{"compound": "YIn2Ga2N5", "space_group": "Imm2", "method": "BEEF-vdW", "theoretical VBM–CBM gap [eV]": 0.4}
{"compound": "Cs2KRbSe2", "space_group": "P-4m2", "system": "cell parameters taken from Cs2KRbTe2", "method": "HSE03+SOC", "theoretical VBM–CBM gap [eV]": 2.0}
{"compound": "Hf3RuCN3", "space_group": "Pm-3m", "system": "cell parameters taken from Hf3ZrCN3", "method": "PBEsol", "theoretical VBM–CBM gap [eV]": 0.0}
{"compound": "NaLiS", "space_group": "P4/nmm", "method": "GW (G₀W₀@LDA)", "theoretical VBM–CBM gap [eV]": 4.9}
{"compound": "PtRh4Au4", "space_group": "I4/mmm", "method": "HSE06", "theoretical VBM–CBM gap [eV]": 0.0}
{"compound": "BaNi3Li2", "space_group": "P6/mmm", "method": "HSE12s", "theoretical VBM–CBM gap [eV]": 0.0}
{"compound": "CdTe", "space_group": "R3m", "measured": "CdTe (F-43m): band gap = 1.51 eV (single crystal, 300 K, optical absorption)", "method": "r²SCAN", "theoretical VBM–CBM gap [eV]": 1.2}
{"compound": "RuSi2", "space_group": "I4/mcm", "system": "cell parameters taken from CoSi2", "method": "HSE06", "theoretical VBM–CBM gap [eV]": 0.0}
{"compound": "ε-Bi2O3", "space_group": "Pccn", "system": "+3% equibiaxial strain in (100)", "measured": "unstrained Bi2O3 (α, monoclinic, P21/c): band gap = 2.85 eV", "method": "r²SCAN", "theoretical VBM–CBM gap [eV]": 2.8}
{"compound": "spinel ZnGa2O4", "space_group": "Fd-3m", "system": "-1.5% uniaxial strain along [111], other dimensions held", "method": "HSE06", "theoretical VBM–CBM gap [eV]": 4.5}
{"compound": "Rb3NbSeTe3", "space_group": "R3m", "system": "+2.4% equibiaxial strain in (0001)", "method": "evGW0@r2SCAN", "theoretical VBM–CBM gap [eV]": 3.0}
{"compound": "BaAl2Se4", "space_group": "Cccm", "method": "PBEsol", "theoretical VBM–CBM gap [eV]": 3.0}
{"compound": "ScNi4Pb", "space_group": "Cmmm", "method": "HSE03", "theoretical VBM–CBM gap [eV]": 0.0}
{"compound": "SiGe", "space_group": "Fmmm", "measured": "Si0.5Ge0.5 (alloy, amorphous): optical gap = 1.43 eV (film, hydrogenated a-Si,Ge:H, about 50 at.% Ge, magnetron sputtered, Tauc plot)", "method": "r2SCANh", "theoretical VBM–CBM gap [eV]": 0.6}
{"compound": "CsK2Bi", "space_group": "Fm-3m", "system": "cell parameters taken from CsK2Sb", "method": "DD-RSH-CAM", "theoretical VBM–CBM gap [eV]": 1.1}
{"compound": "Cr2Tl", "space_group": "I4/mmm", "method": "PBEsol", "theoretical VBM–CBM gap [eV]": 0.0}
{"compound": "In2Ga2AlAs5", "space_group": "I-4m2", "system": "+0.8% equibiaxial strain in (001)", "method": "vdW-DF3-opt1", "remark": "doubtful: the gap is so narrow that the bands may be crossed or inverted", "theoretical VBM–CBM gap [eV]": 0.0}
{"compound": "Rb2KAu3Bi2", "space_group": "R-3m", "system": "pressure: 3 GPa", "method": "TASK", "theoretical VBM–CBM gap [eV]": 1.4}
{"compound": "ScW5", "space_group": "Cmmm", "method": "WC", "theoretical VBM–CBM gap [eV]": 0.0}
{"compound": "V2MoO8", "space_group": "Cmm2", "system": "+2% equibiaxial strain in (001)", "method": "HSE12", "theoretical VBM–CBM gap [eV]": 2.4}
{"compound": "TiIr2Ga", "space_group": "Fm-3m", "system": "cell parameters taken from MnIr2Ga", "method": "LDA", "theoretical VBM–CBM gap [eV]": 0.0}
{"compound": "Ir4PtAl5", "space_group": "P4/mmm", "method": "HSEsol", "theoretical VBM–CBM gap [eV]": 0.0}
{"compound": "CsH", "space_group": "P6_3/mmc", "measured": "CsH (Fm-3m): band gap = 4.4 eV (at zero pressure)", "method": "RS-DDH", "theoretical VBM–CBM gap [eV]": 4.4}
{"compound": "KNbTe2", "space_group": "P6_3/mmc", "method": "PBEsol", "theoretical VBM–CBM gap [eV]": 0.7}
{"compound": "Y3IrPd2Al3", "space_group": "P-62m", "method": "HSE06", "theoretical VBM–CBM gap [eV]": 0.0}
{"compound": "KInF2Cl2", "space_group": "P4/mmm", "method": "mBJ", "theoretical VBM–CBM gap [eV]": 5.8}
{"compound": "Ta2CoAl3", "space_group": "R-3m", "system": "+1% uniaxial strain along [11-20]", "method": "LDA", "theoretical VBM–CBM gap [eV]": 0.0}
{"compound": "Zn4O3S", "space_group": "I-42m", "system": "at 12 GPa", "method": "HSE06", "theoretical VBM–CBM gap [eV]": 2.5}
{"compound": "BaSbAs", "space_group": "P21/m", "method": "r2SCAN+SOC", "theoretical VBM–CBM gap [eV]": 0.0}
{"compound": "GeO2", "space_group": "Pbca", "system": "cell parameters taken from TiO2", "measured": "unstrained GeO2 (rutile, P42/mnm): band gap = 4.6 eV", "method": "HSE06", "theoretical VBM–CBM gap [eV]": 2.8}
{"compound": "beta-WB", "system": "-1.2% [010] uniaxial strain", "measured": "unstrained WB (Cmcm): band gap = 0 eV (a metal, no gap)", "method": "HISS", "theoretical VBM–CBM gap [eV]": 0.0}
{"compound": "Ta2Si", "space_group": "P-3m1", "system": "-3% equibiaxial strain in (10-10)", "measured": "unstrained Ta2Si (I4/mcm): band gap = 0 eV (metallic, no gap)", "method": "rVV10", "theoretical VBM–CBM gap [eV]": 0.0}